First-principles data

1. GeSSe [P3m1]: r²SCAN+rVV10 theoretical smallest valence-to-conduction band gap at the same k-point 1.013 eV
2. Mn4O5 [Cmcm]: PBEsol (remark: not the ground state) magnetic moment 1.93 μB/atom
3. Cu2GaAlO4 [P-3m1]: PBEsol lowest zone-center optical phonon frequency (negative if imaginary) 60.99 1/cm, average high-frequency dielectric constant 5.787, direction-averaged n(0) 2.406, birefringence Δn (ne − no) -0.319
4. Ca2AsCl [P3m1], -1.5% biaxial strain in the (0001) plane: PBE+D3 E_strained − E_unstrained 2.755 meV/atom, average in-plane stress (σxx + σyy)/2 (tensile > 0) -1.065 GPa
5. RbF [F-43m]: PBE+D3(BJ) ΔEf -2.62 eV atom⁻¹ [measured: RbF (Fm-3m): formation enthalpy -133.23 kcal/mol (298 K)]
6. SnSi2O6 [C2]: PET-OMat-S (machine-learned potential) V/N 14.9 Å^3/atom
7. A15 Mo3Ga [Pm-3n]: PBE ΔEf -0.16 eV atom⁻¹ [measured: formation enthalpy -66.4 kJ/mol (powder, high-temperature direct synthesis calorimetry)]
8. Nb5O12 [C2], biaxial ε∥ = -0.8%, (100) plane: PBE V/N 16.8 Å^3/atom
9. InGaScAlO6 [Cm], biaxial ε∥ = +0.75%, (001) plane: PBEsol (remark: doubtful) direction-averaged hole mass mh (harmonic mean) 3.158 mₑ
10. ZrMoN2 [R-3m], biaxial ε∥ = -1.5%, (0001) plane: PBEsol theoretical band gap Eg 0.00 eV
11. C14 Laves phase HfCr2: SCAN (remark: doubtful: it includes the strain energy of another functional's geometry) ΔEf -0.05 eV atom⁻¹
12. MoVS2Se2 [P3m1], biaxial ε∥ = +2.4%, (0001) plane: LDA (remark: doubtful: the average over energy may be far from the value at the Fermi level itself, and can even change the other way) DOS within ~0.2 eV of EF 0.488 states/eV per atom, spin polarization near the Fermi level -24.26 %
13. YGa2AlP4 [Cm], P = 1.5 GPa: HSE06@PBE theoretical band gap Eg 1.88 eV
14. V2Mo2Ge3Si5 [Amm2]: PBE DOS within ~0.4 eV of EF 0.359 states/eV per atom
15. AgMnInF6 [P321]: r2SCAN magnetic moment 0.56 μB/atom
16. FeI2 [C2/m]: rVV10 mean distance d_avg of the 6 nearest atoms from the Fe site 2.840 Å
17. AuCuSn2 [P-3m1]: LDA V/N 19.7 Å^3/atom
18. Ba2RuMnO6 [C2/m]: PBE+U ΔEf -2.39 eV atom⁻¹
19. TaSbO5 [Cmcm]: mBJ theoretical band gap Eg 3.50 eV
20. hexagonal CdTe: SCAN theoretical band gap Eg 0.99 eV [measured: CdTe (wurtzite, P63mc): band gap 1.53 eV (nanostructure, micro-photoluminescence)]
21. Pb2RuTaO6 [P4/mmm], +2% uniaxial strain along [001], other dimensions held: LDA theoretical band gap Eg 0.00 eV
22. ordered Si2.5Ge0.5N4 [Pm], biaxial ε∥ = -1.6%, (100) plane: PBEsol direction-averaged hole mass mh (harmonic mean) 1.121 mₑ, E_strained − E_unstrained 8.043 meV/atom, average in-plane stress (σxx + σyy)/2 (tensile > 0) -7.501 GPa
23. Sc2InGaO6 [R3]: HSE06 theoretical smallest valence-to-conduction band gap at the same k-point 5.591 eV
24. BaMoS3 [P63/mmc]: PBEsol V/N 22.0 Å^3/atom